{"compound": "BaHfTe3", "space_group": "Pnma", "method": "HSE", "computed least direct gap [eV]": 0.35, "computed band gap with spin-orbit coupling [eV]": 0.20}
{"compound": "Si₂AsPCl₂", "space_group": "P3", "method": "HSE", "computed least direct gap [eV]": 3.52}
{"compound": "Cd4ZnS5", "space_group": "R3m", "method": "HSE", "computed least direct gap [eV]": 2.23, "computed band gap with spin-orbit coupling [eV]": 2.20}
{"compound": "KNaY₂Zr₂O₈", "space_group": "P4̄2₁m", "method": "HSE", "computed least direct gap [eV]": 5.16}
{"compound": "KCuZrSe₃", "space_group": "Cmcm", "method": "HSE", "computed least direct gap [eV]": 1.01, "computed band gap with spin-orbit coupling [eV]": 0.94, "experiment": "band gap = 0.9 eV (powder, diffuse reflectance)"}
{"compound": "NaSb₂F₉", "space_group": "P3c1", "method": "HSE", "computed least direct gap [eV]": 5.90, "computed band gap with spin-orbit coupling [eV]": 5.70}
{"compound": "NbFeRuAl", "space_group": "F4̄3m", "method": "HSE", "computed least direct gap [eV]": 0.77, "computed band gap with spin-orbit coupling [eV]": 0.76}
{"compound": "GeSiO4", "space_group": "I-4", "method": "HSE", "computed least direct gap [eV]": 6.87}
{"compound": "K2NiF4-type Ca₂GeO₄", "space_group": "I4/mmm", "method": "HSE", "computed least direct gap [eV]": 5.61, "computed band gap with spin-orbit coupling [eV]": 5.09}
{"compound": "Li₃Al₂SbTe₂Br₂", "space_group": "I4̄m2", "method": "HSE", "computed least direct gap [eV]": 2.23}
{"compound": "AgZn2AlTe4", "space_group": "Pmn21", "method": "r²SCAN", "computed least direct gap [eV]": 1.71}
{"compound": "Gd₂O₂(CO₃)", "space_group": "Pnma", "method": "HSE", "computed least direct gap [eV]": 5.93}
{"compound": "B₂AsP", "space_group": "P3m1", "method": "HSE", "computed least direct gap [eV]": 3.18, "computed band gap with spin-orbit coupling [eV]": 1.54}
{"compound": "Ce₃N₄", "space_group": "I4̄3d", "method": "HSE", "computed least direct gap [eV]": 2.56, "density [g/cm³]": 7.96, "energy above competing phases [meV/atom]": 96}
{"compound": "CaAg₂Te₂", "space_group": "P3̄m1", "method": "HSE", "computed least direct gap [eV]": 1.82, "computed band gap with spin-orbit coupling [eV]": 1.54}
{"compound": "Na₃VSe₄", "space_group": "Pna2₁", "method": "HSE", "computed least direct gap [eV]": 1.87}